First-principles data

formula, space group, case, method, remark, result, experiment
Al1 B2 N2 P1, Imm2, -, DFT-PBEsol, -, unit cell dimension a 2.558 Å; lattice parameter b 4.218 Å; lattice parameter c 14.54 Å; theoretical density 2.277 g/cm³; average nearest-neighbor distance ⟨d_NN⟩ 1.601 Å; shortest Al–X distance (X in the first shell) 1.861 Å, -
B2 MgLa, Pm-3m, -, DFT-PBEsol, -, cell volume per atom 29.9 Å³/atom, volume 31.17 Å³/atom (diffraction)
HfSSe, P3m1, +1.5% shear strain between [0001] and [1-100], GW (G₀W₀@LDA), -, calculated energy gap 1.10 eV, -
Co4 Ge1 Pt1, P6̄m2, -, DFT-PBEsol, -, heat of formation 0.00 eV per atom, -
As1 Li6 P1, P6̄m2, +1.5% biaxial strain in the (10-10) plane, DFT-PBE, -, calculated energy gap 0.63 eV, -
D019 Fe₃Sn, -, spins ferromagnetic, AM05, doubtful: it includes the strain energy of another functional's geometry, heat of formation 0.08 eV per atom, -
hexagonal boron nitride, -, -, optB88-vdW, -, cell volume per atom 9.0 Å³/atom, volume 9.04 Å³/atom (diffraction)
Ba3 O4 Sn1, -, "2D slab, +2% uniaxial strain along a shortest lattice vector, other dimensions held", PW91, doubtful, electron affinity (EA) 2.47 eV, -
Cd1 O6 Pt1 Sr3, R3̄c, on the lattice of Sr3MgPtO6, DFT-PBE, -, average nearest-neighbor distance ⟨d_NN⟩ 2.197 Å; average of the 6 shortest interatomic distances from the Cd site 2.323 Å, -
Ga1 In1 O6 Sc2, R3, -, r2SCAN+rVV10, doubtful, hole eff. mass (directional harmonic avg.) 2.219 m_e, -
C1 K4 O6 Ti1, C2, -, DFT (LDA), doubtful: it includes the strain energy of another functional's geometry, heat of formation -2.22 eV per atom, -
zinc-blende CdSe, F-43m, +1.5% biaxial strain in the (111) plane, DFT-PBEsol, -, E_strained − E_unstrained 2.963 meV atom⁻¹; mean in-plane stress (negative in compression) 1.258 GPa, -
O6 Rb1 Se1 Te1, Imma, on the lattice of CsTeSeO6, rev-vdW-DF2, -, density of states within about 0.4 eV of the Fermi energy 0.095 states/eV per atom, -
lead zirconate titanate 50/50, P4/mmm, -, SevenNet-l3i5 (machine-learned potential), -, Hill-averaged shear modulus G_H 78.18 GPa; VRH-averaged elastic modulus E 202.2 GPa; C11 268.9 GPa; C12 126.0 GPa; C13 99.24 GPa; C33 279.1 GPa, "PbZr0.5Ti0.5O3 (alloy): shear modulus 30 GPa (ceramic, sample possibly porous)"
wurtzite-derived zinc silicon nitride, -, +3% uniaxial strain along [010], mBJ, -, calculated energy gap 4.09 eV, -
Hf1 Se2 Sn1 Te2, Pm, +2.4% biaxial strain in the (100) plane, r2SCAN+rVV10, -, density of states within about 0.2 eV of the Fermi energy 0.276 states/eV per atom; mean in-plane stress (negative in compression) 2.137 GPa, -
willemite-II trisilicon tetranitride, I4̄3d, -, DFT (LDA), doubtful: it includes the strain energy of another functional's geometry, heat of formation -1.33 eV per atom, "Si3N4 (β, P63): formation enthalpy -1.261 eV/atom"
ZnTe, F-43m, "+1.5% biaxial strain in the (110) plane, other dimensions held", DFT-PBEsol, doubtful, "orientationally averaged electronic relative permittivity ε_r,∞ 9.189", unstrained ZnTe (F-43m): electronic permittivity 7.3 (optical dielectric constant)
Ba3 O5 Ti1, I4/mcm, -, rigid-ion Morse (force field), -, cell volume per atom 18.0 Å³/atom, -
hexagonal GST147, -, -, rev-vdW-DF2, -, unit cell dimension a 4.310 Å; lattice parameter c 23.61 Å; theoretical density 6.352 g/cm³; average nearest-neighbor distance ⟨d_NN⟩ 3.033 Å; shortest Sb–X distance (X in the first shell) 3.024 Å; maximum first-shell bond length around antimony 3.194 Å, "a = 4.21, c = 23.65 Å (hexagonal), density 6.503 g/cm³ (trigonal, calculated from lattice parameters)"
Pt1 Se1 Te1 Zn1, P4/mmm, +1.2% uniaxial strain along [110], DFT-PBEsol, -, calculated energy gap 0.00 eV, -
zirconium titanate, I4̄m2, +3% uniaxial strain along [001], DFT-PBE, doubtful, CBM effective mass 0.85 m_e, -
YIn2GaO6, R3, +2% uniaxial strain along [1-100], hybrid DFT (HSE06), -, calculated smallest valence-to-conduction band gap at the same k-point 3.587 eV, -
Heusler ZrCo2Sn, Fm-3m, -, DFT-PBEsol, -, Debye temperature derived from elastic moduli 406.4 K, -
As2 Cl2 V1 Zr1, -, 2D slab, DFT (LDA), -, unit cell dimension a 3.357 Å; lattice parameter b 5.931 Å; average nearest-neighbor distance ⟨d_NN⟩ 2.455 Å; z_max − z_min of the atomic positions 3.270 Å, -
Bi2 Cu2 In1 Pd2 Sn1, P3m1, +2.25% shear strain between [1-100] and [0001], DFT (LDA), -, density of states within about 0.2 eV of the Fermi energy 0.347 states/eV per atom; E_strained − E_unstrained 1.714 meV atom⁻¹; stress in shear 1.223 GPa, -
post-perovskite CaPtO₃, -, -, SevenNet-0 (machine-learned potential), -, cell volume per atom 11.8 Å³/atom, volume 11.40 Å³/atom (diffraction)
C1 Ge5 Si2, P3m1, -, MACE-MPA-0 (machine-learned potential), -, cell volume per atom 19.8 Å³/atom, -
Hf2S3O, P21, -1.2% biaxial strain in the (001) plane, DFT-PBE, -, cell volume per atom 18.9 Å³/atom, -
Co2 Fe2 Ni1 Pd3, P2/m, "+1.6% biaxial strain in the (001) plane, other dimensions held", PW91, -, density of states within about 0.2 eV of the Fermi energy 0.934 states/eV per atom; spin polarization P close to the Fermi level -69.97 %; maximum spin magnetic moment on a single atom 3.099 μB; E_strained − E_unstrained 8.949 meV atom⁻¹; mean in-plane stress (negative in compression) 6.532 GPa, -
Li4InH4, I4/m, -, DFT-PBEsol, -, heat of formation -0.23 eV per atom, -
Cs1 F3 Tl1, Fm3̄m, -2% biaxial strain in the (001) plane, PET-MAD-S 1.6 (machine-learned potential), -, cell volume per atom 21.2 Å³/atom, -